Formula; Symmetry; Case; Method; Remark; Result; experiment
RhAsI; No. 156; -; DFT (LDA); doubtful: it includes the strain energy of another functional's geometry; formation energy -0.33 eV per atom; -
chalcopyrite magnesium silicon nitride; -; point defect Vac_Mg^0, 32 atoms per supercell; DFT-PBE; -; "net spin moment of the cell 2 μB; largest spin moment on one atom 0.455 μB"; -
monoclinic zirconium dioxide; -; (001)-oriented surface, 5.2 Å thick layer; HSE06@PBE; -; electron affinity 2.44 eV; ZrO2 (phase not stated): electron affinity 2.07 eV
AsPTe3; No. 12; 2D sheet, 1L nanosheet; PBE+D3(BJ); -; hole mass (harmonic mean over directions) 0.247 m_e; -
tungsten sulfoselenide; -; point defect As_Se in a sheet, with 14.3% arsenic; DFT-PBE; doubtful; work function 5.30 eV; -
InGaSe2; R3m; sheet, 1 layer; DFT-HSE06; doubtful; ionization potential 6.56 eV; -
Ti2CN; No. 123; point defect Zr_Ti (next to 4 C and 2 N), 1-in-16 replacement; DFT-r2SCAN; doubtful: it includes the strain energy of another functional's geometry; substitution energy 0.66 eV; -
B1 yttrium nitride; -; -; DFT (LDA); -; bulk modulus 184 GPa; -
KZnBi; No. 129; (100)-oriented surface, 11.8 Å thick layer; rVV10; doubtful; work function 3.27 eV; -
Ga3ScAl2N6; No. 157; -; HSEsol; -; calculated smallest direct gap 4.051 eV; -
Ge2Y2Te5; No. 164; point defect Vac_Te^0 (next to 3 Y), relative to the pure elements, supercell of 36 atoms; DFT (LDA); doubtful: it includes the strain energy of another functional's geometry; formation energy 3.58 eV; -
HfTiS2Se2; No. 6; -; DFT (LDA); doubtful; density of states within about 0.2 eV of the Fermi level 0.157 states/eV per atom; -
CaCdZn; No. 46; (010)-oriented surface, 12.0 Å thick layer; PET-OMAD-S (machine-learned potential); -; surface energy 0.82 J/m²; -
Ba2TiSnO6; No. 225; point defect Bi_Sn, 1-in-4 replacement; vdW-DF; doubtful: it includes the strain energy of another functional's geometry; substitution energy 2.47 eV; -
WRu2IrO8; No. 65; point defect Vac_O^0 (next to 2 Ru and 1 W), 24 atoms per supercell; LAK; -; density of states within about 0.4 eV of the Fermi level 0.527 states/eV per atom; -
TiTaGe2Si2; No. 22; (110)-oriented surface, 6.3 Å thick layer; DFT-r2SCAN; -; work function 4.69 eV; -
strontium hafnate; No. 63; point defect N_O (site 3 of 3), with 4.17% nitrogen; HSE06@PBE; -; "calculated widest gap near the Fermi level 2.735 eV; calculated gap between filled and empty levels 2.076 eV; net spin moment of the cell 1 μB; largest spin moment on one atom 0.250 μB"; undoped SrHfO3 (cubic perovskite, Pm-3m): band gap 6.1 eV
GaSe; P-6m2; sheet, 1 layer; PBE0@PBE; -; calculated smallest direct gap 3.651 eV; bulk GaSe (ε, P-6m2): smallest direct gap 2.03 eV (single crystal, optical absorption)
Ta2CN; No. 156; point defect Vac_Ta^0 (next to 3 C and 1 N), relative to the pure elements, supercell of 36 atoms; DFT-PBE; -; formation energy 3.29 eV; -
ordered Mg0.5Zn0.5O; No. 156; point defect Fe_Zn, 1-in-9 replacement; DFT-PBEsol; -; "lattice constant a 3.271 Å; lattice constant c 5.131 Å; mean distance from the doped site to its 4 nearest neighbours 1.972 Å; change in volume per atom 0.275 %"; -
LuGa3; No. 221; -; DFT-PBEsol; doubtful; density of states within about 0.2 eV of the Fermi level 0.383 states/eV per atom; -
manganese thiogallate; No. 82; -; DFT-PBE; -; "lattice constant a 5.483 Å; lattice constant c 10.47 Å"; a = 5.46 Å (single crystal, X-ray diffraction)
ordered Cd0.5Zn0.5Te; No. 160; point defect Sb_Cd, 1-in-7 replacement; r²SCAN+D3(BJ)-ATM; doubtful; substitution energy 2.88 eV; -
ZnAg3; No. 44; -; PET-MAD-S 1.6 (machine-learned potential); -; formation energy -0.02 eV per atom; -
InSc2BN4; No. 8; (010)-oriented surface, 8.6 Å thick layer; DFT-r2SCAN; doubtful: the cells may differ in a second way, such as a distortion that only some of them made, so their differences needn't come from the stated change; electron affinity 3.10 eV; -
GeSSe; No. 11; -; PBE+D3(BJ); -; mean spacing of the layers 5.837 Å; -
TaSiC2; No. 160; -; rev-vdW-DF2; doubtful: it includes the strain energy of another functional's geometry; formation energy 0.00 eV per atom; -
AlBN2; P3m1; neutral N vacancy (next to 1 B), under -1% of biaxial strain in the (0001) plane, 36-atom cell; DFT-PBE; -; "net spin moment of the cell 1 μB; largest spin moment on one atom 0.446 μB"; -
CdPbSSe; R3m; (11-20) surface, 4.1 Å film; DFT-PBEsol; -; ionization potential 5.12 eV; -
In6P5As; Cm; -; DFT-PBEsol; -; "lattice constant a 7.229 Å; lattice constant b 12.52 Å; lattice constant c 7.229 Å; density 4.945 g/cm³; mean distance to the nearest neighbour 2.547 Å; β of the conventional cell 109.5 °"; -
Zn2PI; P3m1; (11-20) surface, 4.0 Å film; DFT-PBEsol; -; "mean distance to the nearest neighbour 2.340 Å; distance between the film's outermost nuclei 2.744 Å; shortest distance between two atoms 2.244 Å"; -
α-cadmium sulphate; -; -; DFT-PBEsol; -; "lattice constant a 6.519 Å; lattice constant b 4.736 Å; lattice constant c 4.768 Å; density 4.702 g/cm³; mean distance to the nearest neighbour 1.612 Å; shortest distance between two atoms 1.479 Å"; a = 6.558, b = 4.698, c = 4.719 Å (diffraction, on the paper's own axes), density 4.691 g/cm³ (orthorhombic)